- Nb1 O8 Ti2 Zr1 (Imm2, no. 44): SevenNet-0 (machine-learned potential) (remark: without LO-TO splitting) maximum zone-center phonon frequency (no LO-TO splitting) 647 cm⁻¹
- NiAs-type manganese(II) selenide, -0.5% uniaxial strain along [1-100]: PBE average volume per atom 19.1 Å³ per atom; vs observed: unstrained MnSe (P63mc): volume = 24.70 Å³/atom (diffraction)
- Mo1 S1 Se3 V1 (P3m1, no. 156): rVV10 largest atomic spin magnetic moment 0.923 μB
- Ag1 Cu1 Ga2 Se4 (I-4, no. 82), at 3 GPa: PBEsol unit cell dimension a 5.664 Å, unit cell dimension c 11.04 Å, mass per unit volume 5.876 g/cm³, avg. NN distance rNN 2.401 Å, shortest Ag–X distance (X in the first shell) 2.540 Å, maximum first-shell Ag–neighbour separation r_max 2.540 Å
- F1 Ni1 V1 (R3m, no. 160): LDA average DOS within approximately ±0.2 eV of the Fermi level 0.996 states/eV per atom, Fermi-surface average of vF 2.498 10⁵ m/s
- rock-salt niobium(IV) carbide (Fm-3m, no. 225): PBE (remark: doubtful: it includes the strain energy of another functional's geometry) heat of formation -0.62 eV atom⁻¹; vs observed: formation enthalpy = -138.9 kJ/mol, or -0.7198 eV/atom (298 K)
- cubic CsPbF3 (Pm-3m), +2% biaxial strain in the (001) plane, other dimensions held: PBE (remark: doubtful) frequency of the lowest Γ-point optical mode (negative values denote imaginary frequencies) -54.53 cm⁻¹
- B2 ScRu, +1.5% biaxial strain in the (001) plane: CHGNet 0.3.0 (machine-learned potential) E_strained − E_unstrained 2.955 meV per atom, half-trace of the in-plane stress tensor (compression negative) 1.901 GPa
- Nb2AsP (Imm2), +1% biaxial strain in the (001) plane: PET-MAD-S 1.6 (machine-learned potential) average volume per atom 16.9 Å³ per atom
- In1 N4 Y3 (R-3m, no. 166): r2SCAN0 computed direct band gap 3.486 eV
- rhombohedral BFO (R3c, no. 161), +1.5% biaxial strain in the (0001) plane: CHGNet 0.3.0 (machine-learned potential) E_strained − E_unstrained 3.067 meV per atom, half-trace of the in-plane stress tensor (compression negative) 2.604 GPa
- ordered Ge0.25Si0.75 (R3m, no. 160): PBEsol (remark: without LO-TO splitting) maximum zone-center phonon frequency (no LO-TO splitting) 491 cm⁻¹; vs observed: Ge0.25Si0.75 (diamond-type random alloy, Fd-3m): highest zone-centre phonon = 502 cm⁻¹ (film, 300 K, Raman scattering)
- zinc-blende gallium antimonide (F-43m, no. 216), +3% biaxial strain in the (001) plane, other dimensions held: PBEsol frequency of the lowest Γ-point optical mode (negative values denote imaginary frequencies) 203.9 cm⁻¹
- lanthanum zirconate pyrochlore: HSE06 computed direct band gap 5.561 eV
- ordered In0.25Ga0.75Te (P3m1, no. 156): PBE+D3 (remark: doubtful: the gap is so narrow that the bands may be inverted) CBM effective mass 0.35 mₑ
- Hf2 Se8 V1 Zr1 (P-3m1, no. 164): PBE+D3(BJ) average volume per atom 22.9 Å³ per atom
- Sr2SnS4 (Ama2), +2.4% biaxial strain in the (010) plane: PBEsol maximum first-shell S–neighbour separation r_max 2.431 Å, lattice strain perpendicular to the (010) planes -1.849 %
- ordered Hf0.5Zr0.5SeTe, sheet, +1% uniaxial strain along a shortest lattice vector: PBE computed band-gap energy 0.00 eV
- Co1 Mn1 Ni1 Pb1 (F-43m, no. 216): PBE average volume per atom 14.6 Å³ per atom
- strontium titanium oxide (P4mm, no. 99): PBEsol mass per unit volume 5.146 g/cm³, avg. NN distance rNN 2.077 Å, unit cell dimension a 3.893 Å, unit cell dimension c 3.906 Å, minimum distance from Ti to any other atom 1.888 Å; vs observed: SrTiO3 (Pm-3m): density = 5.13 g/cm³ (specific gravity)
- Ba1 O6 Sn1 Zr2 (Pmm2, no. 25), -3.6% biaxial strain in the (010) plane: LDA E_strained − E_unstrained 35.75 meV per atom, half-trace of the in-plane stress tensor (compression negative) -11.67 GPa
- ordered AlAs0.5P0.5 (P-4m2, no. 115): B3LYP computed band-gap energy 2.59 eV
- Fe3 Ge5 Hf1 Mn3 Si1 (P2, no. 3), +0.8% biaxial strain in the (100) plane: AM05 net magnetization 0.74 Bohr magnetons per atom
- W2S3Se, sheet, +1% uniaxial strain in its plane, at right angles to a shortest lattice vector: PBEsol E_strained − E_unstrained 1.160 meV per atom, uniaxial stress as force per unit width (positive for tension) 1.379 N/m